DFT results

formula; symmetry; case; measured; functional; remark; result
B2 TiCu; -; -; TiCu (P4/nmm): formation enthalpy -22.25 kJ/mol (calorimetry); PET-OMat-S (machine-learned potential); -; enthalpy of formation -0.05 eV per atom
In6AlSb2As5; Cm; -; -; GGA-PBE; -; enthalpy of formation -0.23 eV per atom
Sn2SSe; -; sheet, on the lattice of Pb2SSe; -; GGA-PBE; without LO-TO splitting; highest Γ-point phonon frequency 267 cm-1
TaCo2; Fd-3m; -; volume 12.59 Å³/atom (diffraction); GGA-PBEsol; -; cell volume per atom 12.2 Å3/atom
CeOTe; -; isolated sheet; -; r²SCAN; doubtful; N(E) within ~0.2 eV of E_F 0.719 states/eV per atom
ZrVN2; Imm2; -; -; PET-OMat-S (machine-learned potential); -; frequency of the lowest Γ-point optical mode (negative values denote imaginary frequencies) 243.3 cm-1
BaPbSn2O6; P4/mmm; -0.8% uniaxial strain along [110]; -; r²SCAN+rVV10; -; calculated minimum direct band gap 2.772 eV
YAlGa2N4; Cm; -; -; GGA-PBE; -; calculated bandgap energy 1.47 eV
SnPtSe4; -; isolated sheet, +2.4% uniaxial strain in its plane, at right angles to a shortest lattice vector, other dimensions held; -; GGA-PBE; -; VBM depth below vacuum 5.52 eV
bixbyite V2O3; -; -; -; r²SCAN; -; net magnetization 0.80 μB/atom
PbSrTiSnO6; P4/mmm; -; -; GGA-PBEsol; -; direction-averaged hole mass m_h (harmonic mean) 1.211 mₑ
HfZrO4; Cmmm; -; -; GW (G0W0@PBE); -; calculated bandgap energy 5.17 eV
GeSe; -; isolated sheet, +2.25% biaxial strain in its plane; -; GGA-PBE; -; CBM depth below vacuum 4.72 eV
MnSb2Se4; C2/m; spins ferromagnetic; -; optB88-vdW; -; net magnetization 0.71 μB/atom
SnPtS2Se2; P2/m; -; -; HSE06@PBE; -; calculated minimum direct band gap 1.077 eV
Co3NiSi8; C2/m; -0.5% uniaxial strain along [010]; -; GGA-PBEsol; -; calculated bandgap energy 0.00 eV
WMoSe2Te2; P-6m2; -; -; GGA-PBEsol; -; calculated minimum direct band gap 0.804 eV
Sn2CGe; P3m1; -; -; PET-OMAD-S (machine-learned potential); -; enthalpy of formation 0.63 eV per atom
YSc2AlN4; I-4m2; -; -; PET-OMat-S (machine-learned potential); -; cell volume per atom 11.8 Å3/atom
NaP; P4/mmm; -; NaP (P212121): volume 21.60 Å³/atom (diffraction); PET-OMat-S (machine-learned potential); -; cell volume per atom 17.5 Å3/atom
cubic perovskite SnTiO3; -; -; SnTiO3 (R-3): bulk modulus 23 GPa (synchrotron powder diffraction in a diamond anvil cell to 19 GPa); GGA-PBEsol; -; K_0 193 GPa
2H-WSe2; P63/mmc; -; WSe2 (2H, P63/mmc): C33 52.1 GPa (few layers, 300 K, Raman spectroscopy with linear chain analysis), C44 18.6 GPa (few layers, 300 K, Raman spectroscopy with linear chain analysis); rVV10; -; "second-order elastic constant C33 56.17 GPa; second-order elastic constant C44 14.32 GPa; ν_H 0.232"
TaSbO5; Cmcm; -; -; HSE06@PBE; -; calculated bandgap energy 2.64 eV
Co10NiCu; P3m1; +0.8% biaxial strain in the (0001) plane; -; GGA-PBE; doubtful; "N(E) within ~0.4 eV of E_F 0.948 states/eV per atom; near-E_F spin polarization -62.05 %; strain energy per atom 1.562 meV per atom"